Computed values

With HSE06@PBE, we obtain for a (10-10)-oriented surface of wurtzite cadmium(II) telluride (space group P6_3mc, no. 186) (d_slab = 4.0 Å) an electron affinity of 3.25 eV. Measurements on CdTe (F-43m) find an electron affinity of 4.28 eV.

With r2SCAN+D3(BJ), we obtain for a sheet of BiSbSeTe2 (space group R3m, no. 160) (number of layers: 3) (remark: doubtful) an electron affinity of 4.60 eV.

Calculations on the (100) surface of SrHBr (space group P4/nmm) (8.4 Å film) with PBE+D3 yield an electron affinity of 1.75 eV.

Calculations on a sheet of Sc2Ge2S5 (space group P-3m1, no. 164) (1L) with rev-vdW-DF2 yield an electron affinity of 5.19 eV.

Calculations on a (100)-oriented surface of monoclinic aluminium niobate (space group C2/m, no. 12) (d_slab = 11.6 Å) with PBE yield an electron affinity of 4.53 eV.

Calculations on the (100) surface of Na3HF2 (space group C2/m) (10.0 Å film) with PBE yield an electron affinity of 0.96 eV.

Calculations on a (100)-oriented surface of ordered GaP0.5As0.5 (space group Pmn2_1, no. 31) (d_slab = 3.9 Å) with revPBE+D3 yield an electron affinity of 3.40 eV.

Calculations on a sheet of Ge3H (with Br for the outermost H) with revPBE yield an electron affinity of 5.18 eV.

With HSE06, we obtain for a sheet of BiSbSe3 (remark: doubtful) an electron affinity of 5.02 eV.

Calculations on a sheet of WMoS2Se2 (space group Cm, no. 8) (number of layers: 3) with PBE+D3(BJ) yield an electron affinity of 4.07 eV.

Calculations on a (010)-oriented surface of ordered Ga0.5Al0.5As (space group Cm, no. 8) (d_slab = 8.0 Å) with r2SCAN yield an electron affinity of 3.71 eV.

With PBE, we obtain for a (010)-oriented surface of ordered Hf0.5Zr0.5O2 (space group P2_1/m, no. 11) (d_slab = 5.4 Å) an electron affinity of 2.52 eV.

With PBEsol, we obtain for a (10-10)-oriented surface of PbCdS2 (space group R-3m, no. 166) (d_slab = 5.8 Å) an electron affinity of 4.01 eV.

With PBE, we obtain for a sheet of SrSnO2 (remark: doubtful) an electron affinity of 0.93 eV.

With optB88-vdW, we obtain for a (010)-oriented surface of ordered Sn0.25Si0.75 (space group Fmm2, no. 42) (9.6-Å-thick slab passivated with hydrogen) an electron affinity of 3.79 eV.

Calculations on a (11-20)-oriented surface of KYF4 (potassium yttrium tetrafluoride) (space group R-3m, no. 166) (d_slab = 4.0 Å) with LDA yield an electron affinity of 1.43 eV.

Calculations on a (11-20)-oriented surface of Na2PtC2 (space group P-3m1, no. 164) (d_slab = 6.8 Å) with SCAN yield an electron affinity of 3.70 eV.

Calculations on a (101)-oriented surface of CdIn2Se4 (cadmium indium selenide) (space group I-42m, no. 121) (d_slab = 5.3 Å) with PBE yield an electron affinity of 4.52 eV.

With LDA, we obtain for a (0001)-oriented surface of hexagonal germanium oxide (d_slab = 9.6 Å) an electron affinity of 5.09 eV.

Calculations on the (010) surface of In2GaAl2As5 (space group Cm) (4.2 Å film) with PBE yield an electron affinity of 3.62 eV.

Calculations on the (010) surface of SnGe4Se2Te3 (space group Cm) (6.2 Å film) with LDA yield an electron affinity of 4.43 eV.

With PBEsol+D3, we obtain for a sheet of Bi3SbTe6 an electron affinity of 4.57 eV.

With PBEsol, we obtain for a (110) film of SiO2 (silicon dioxide) (thickness ≈ 11 Å) an electron affinity of 4.41 eV.

Calculations on a sheet of α-lead monoxide (1L) with rev-vdW-DF2 yield an electron affinity of 2.32 eV.